orthorhombic ZnMg2SeS2 in Cmc2_1, orthorhombic | the RPA on the bulk modulus (on r²SCAN's orbitals) | bulk modulus in the random-phase approximation 62.7 GPa
Ti5NbFe4 in P4/mmm | r²SCAN | total magnetic moment per atom 0.00 μB per atom
cubic Be3ZnSe4 in P-43m, cubic | TASK | computed difference between the minimum direct gap and the fundamental gap with the TASK functional 0.00 eV
half-Heusler FeTiSb, temperature: 1600 | PET-OMat, by classical dynamics | average coefficient of linear thermal expansion between 300 K and 1600 K from MD simulations using a universal machine-learning potential 10.8 ×10⁻⁶ K⁻¹
tetragonal V2Se in P4/nmm, tetragonal | r²SCAN+rVV10 (remark: the magnetic order is undecided) | maximum magnetic moment on an individual atom 0.79 μB | magnetic polarization J 0.00 T | absolute spin polarisation at the Fermi level 0.00 %
tetragonal AlMg in I4_1/amd, tetragonal | r²SCAN | total magnetic moment per atom 0.00 μB per atom
Sc4V2O9 in P-3c1 | the RPA on the spins' coupling (on r²SCAN+U's orbitals) | RPA energy difference ΔE = E(AFM) − E(FM) -6 meV per magnetic atom
orthorhombic NiSrF4 in Cmc2_1, orthorhombic | r²SCAN+U | energy by which the lowest altermagnetic ordering is favored over its best non-AM competitor -23.8 meV per magnetic atom
rhombohedral Ag3SbTe3 in R-3, rhombohedral | HSE | computed minimum direct band gap 1.14 eV
ZnBe2Te3 in Cc | G0W0 from r²SCAN (with r²SCAN's spin-orbit coupling added) | computed lowest direct G₀W₀ quasiparticle gap including SOC 3.40 eV | computed Eg,dir − Eg (G0W0+SOC) 0.49 eV
B2 MgLa in Pm-3m, cubic | r²SCAN | V/N 31.5 Å³ per atom [measured: volume = 31.05 Å³/atom (diffraction)]
BaSr2O3 in P-3m1, (10-13) surface | r²SCAN | surface energy 0.65 J/m2
hexagonal TlSr3N in P6_3/mmc, hexagonal | HSE | computed bandgap 0.00 eV
trigonal Zn2Ir3Si(11-20) slab in P-3m1, trigonal | r²SCAN | surface energy 1.88 J/m2
rhombohedral barium metastannate in R-3, rhombohedral | AFQMC on cohesion (with the RPA's size correction) | cohesive energy from auxiliary-field quantum Monte Carlo 5.11 eV per atom | relative correlation contribution to the cohesive energy 42 %
orthorhombic SiNF in Pmn2_1, orthorhombic | r²SCAN+rVV10 | crystallographic density Dx 3.01 g/cm^3 | formation energy with respect to competing phases 13 meV atom⁻¹ | E_coh per atom 5.71 eV per atom
tetragonal bismuth iron oxide(111) slab in P4mm, tetragonal | r²SCAN+U | surface energy 0.96 J/m2
orthorhombic Cr2V3B6(101) slab in Cmmm, orthorhombic, spin-unpolarized | r²SCAN | work function φ 4.81 eV
cubic perovskite strontium ferrate(IV) in Pm-3m, cubic | HSE (remark: the magnetic order is undecided) | maximum magnetic moment on an individual atom 3.52 μB | magnetic polarization J 0.83 T | lowest energy among non-FM spin configurations, referenced to FM 8 meV per magnetic atom [measured: ordered moment = 2.7 μB (cubic perovskite, for Fe, spiral order, near-stoichiometric oxygen), saturation moment per atom = 0.7 μB (in a saturating field, 4 K, pulsed-field magnetization along [111])]
pseudobrookite-type ferrous dititanate | HSE | E (HSE06) 182 GPa | rigidity modulus 68.1 GPa | K_HSE06 190 GPa
LiBH3 in P21/c | r²SCAN+rVV10 | formation energy -0.37 eV per atom
orthorhombic RuNbSi in Ima2, orthorhombic | r²SCAN | formation energy -0.71 eV per atom
monoclinic Al10MgO16 in Cm, monoclinic | derived from diffusion Monte Carlo on cohesion (with LDA's fixed nodes) and from the RPA on formation and cohesion (on r²SCAN's orbitals) | cohesive energy missed by the RPA 0.31 eV per atom
cubic perovskite cesium strontium chloride | r²SCAN+rVV10 | V/N 35.6 Å³ per atom
orthorhombic MnY3O7 in Amm2, orthorhombic | HSE | computed bandgap 0.79 eV
monoclinic ZrAg3F7 in Cm, monoclinic | r²SCANh | computed bandgap 3.19 eV
BaGeSe3 in Cmce | r²SCAN+rVV10 | total magnetic moment per atom 0.00 μB per atom
monoclinic Co4Fe5Ge(31-2) slab in C2/m, monoclinic | r²SCAN | surface energy 2.41 J/m2
Ba2MnTe3 in Pnma | r²SCANh | total magnetic moment per atom 0.00 μB per atom
monoclinic iron monoxide in C2/c, monoclinic | r²SCAN+U | V/N 10.3 Å³ per atom [measured: FeO (R-3m): volume = 10.07 Å³/atom (8 K, diffraction)]
TlCu2NbS4 in Ama2 | r²SCANh | V/N 23.6 Å³ per atom
cubic ordered GaSb0.25As0.75 in P-43m, cubic | r²SCAN, Reuss's bound at 300 K | BR (300 K, r2SCAN) 64.3 GPa